Calculated properties

crystal  space group  case  lab value  theory  average volume per atom [Å³/atom]
SiP  P-3m1  -2% biaxial strain in the (0001) plane  unstrained SiP (Cmc21): volume = 20.64 Å³/atom (293 K, diffraction)  rev-vdW-DF2  20